GGA-PBEsol gives Ta2HfTiO8 [Immm] a net spin moment of 0.1 Bohr magnetons per atom.
PET-OMat-S (machine-learned potential) predicts that rock-salt CaS [Fm-3m] has a volume of 23 Å³/atom. In experiments on it, the volume is 23.03 Å³/atom (diffraction).
GGA-PBE predicts that Sn3SiO8 [Cmmm] (Pmmm order with 50% unlike pairs) has a formation enthalpy of -1.8 eV/atom.
r²SCAN gives BAlSb2 [R3m] (-1% biaxial strain in the (0001) plane) a volume of 23 Å³/atom.
GGA-PBEsol gives InGaO3 [R3c] (+3% biaxial strain in the (0001) plane, other dimensions held) (remark: doubtful) a static k value of 19.
GGA-PBEsol gives ordered NiGe0.5Si0.5 [Pmm2] (+1.5% uniaxial strain along [100]) a longest center-to-vertex distance in the Ge coordination polyhedron of 2.776 Å and a mean lateral strain ε_lat of -0.632 %.
r²SCAN predicts that Pb3HfTi2O9 [P4mm] (remark: doubtful: it relaxed to a cell whose proportions differ from the given one's by over 8%) has a formation enthalpy of -2.6 eV/atom.
LDA gives SrZnHf2O6 [P4/mmm] a density of 7.757 g/cc, an average distance from each atom to its closest neighbor of 2.169 Å, a lattice parameter a of 4.019 Å, a unit-cell parameter c of 8.030 Å and an avg. NN distance at the Zn site (12 neighbors) of 2.842 Å.
GGA-PBEsol predicts that ZrTiV4Si12 [P2] has an average DOS within approximately ±0.4 eV of the Fermi level of 0.364 states/eV per atom.
HSE06@PBE gives GeO2 [P-3m1] a calculated band gap of 4.7 eV. Measurements on GeO2 (rutile, P42/mnm) find a band gap of 4.68 eV.
rigid-ion Morse (force field) predicts that ordered Ge0.5Sn0.5O2 [P21/c] (-0.8% biaxial strain in the (001) plane) has a strain-induced change in total energy of 2.042 meV per atom and an average of the two in-plane principal stresses (tension taken as positive) of -3.904 GPa.
optB88-vdW predicts that WRuN2 [P63/mmc] has an average DOS within approximately ±0.2 eV of the Fermi level of 0.763 states/eV per atom.
LAK predicts that MnAs2O6 [P-31m] has a net spin moment of 0.6 Bohr magnetons per atom.
GGA-PBEsol predicts that Ag4In [P-6m2] has a lattice parameter a of 2.987 Å, a unit-cell parameter c of 23.17 Å, a density of 10.13 g/cc and an average distance from each atom to its closest neighbor of 2.876 Å.
PET-MAD-S 1.6 (machine-learned potential) predicts that ordered Si0.5Sn0.5 [P63mc] has a volume of 27 Å³/atom.
rev-vdW-DF2 gives ordered SnSe0.5Te0.5 [Amm2] (-1.5% biaxial strain in the (001) plane) a volume of 29 Å³/atom.
PET-OMat-S (machine-learned potential) gives CoNiTi2O6 [R3] (+3.6% uniaxial strain along [0001], other dimensions held) (remark: not the ground state) a strain-induced change in total energy of 9.955 meV per atom and a uniaxial stress (tension positive) of 8.354 GPa.
AM05 gives Ba2TiNbO6 [P4/mmm] (at 2.5 GPa) a volume of 13 Å³/atom.
LDA gives HfSnI8 [P2] a formation enthalpy of -1.0 eV/atom.
HSE06@PBE predicts that Pd3Nb2Se8 [Pbam] (+2% biaxial strain in the (001) plane, other dimensions held) has a calculated band gap of 1.2 eV.
rSCAN predicts that ordered In0.5Ga0.5N [P3m1] has a calculated band gap of 0.5 eV. In experiments on In0.5Ga0.5N (alloy, wurtzite, P63mc), the band gap is 1.75 eV (film, 295 K, optical absorption).
AM05 predicts that SiGe3 [P-6m2] has a volume of 22 Å³/atom.
GGA-PBEsol predicts that Sr2HfTiO6 [Pmm2] has a lattice parameter a of 4.011 Å, a unit-cell parameter b of 7.932 Å, a unit-cell parameter c of 4.058 Å, a density of 6.400 g/cc, an average distance from each atom to its closest neighbor of 2.087 Å and a minimum first-shell distance around Hf of 1.996 Å.
r²SCAN predicts that W2PtAl5 [P4/mmm] has a formation enthalpy of -0.2 eV/atom.
r²SCAN gives AlN [F-43m] (remark: without LO-TO splitting) a highest phonon wavenumber at q = 0 (without LO–TO splitting) of 663 1/cm. As measured, AlN (F-43m) has a highest zone-centre phonon of 646 cm⁻¹ (film, infrared spectroscopic ellipsometry).
PET-OMAD-S (machine-learned potential) predicts that PdAu [R-3m] (+2.4% uniaxial strain along [1-100]) has a volume of 16 Å³/atom.
r²SCAN gives In3PAs2 [I-4m2] (remark: doubtful: it includes the strain energy of another functional's geometry) a formation enthalpy of -0.4 eV/atom.
mBJ predicts that Sr2ZrSnO6 [Fm-3m] has a calculated band gap of 5.6 eV.
SevenNet-0 (machine-learned potential) gives NaAgNb2O6 [R3] a bulk modulus of 107 GPa.
PBE+D3(BJ) predicts that ordered In0.5Ga0.5S [P-6m2] (on the lattice of InGaSe2) has an arithmetic mean of the Voigt and Reuss shear moduli of 12.05 GPa, a Young's modulus (Voigt–Reuss–Hill average) of 27.16 GPa, a second-order elastic constant C11 of 63.69 GPa, a second-order elastic constant C12 of 12.34 GPa and a second-order elastic constant C13 of 0.71 GPa.
MACE-MPA-0 (machine-learned potential) gives ScPb2NbO6 [Pmm2] (-3% biaxial strain in the (010) plane) a strain-induced change in total energy of 16.30 meV per atom and an average of the two in-plane principal stresses (tension taken as positive) of -6.480 GPa.
PBE+U predicts that Na4Ag2Fe3O6 [C2/c] has a net spin moment of 0.0 Bohr magnetons per atom.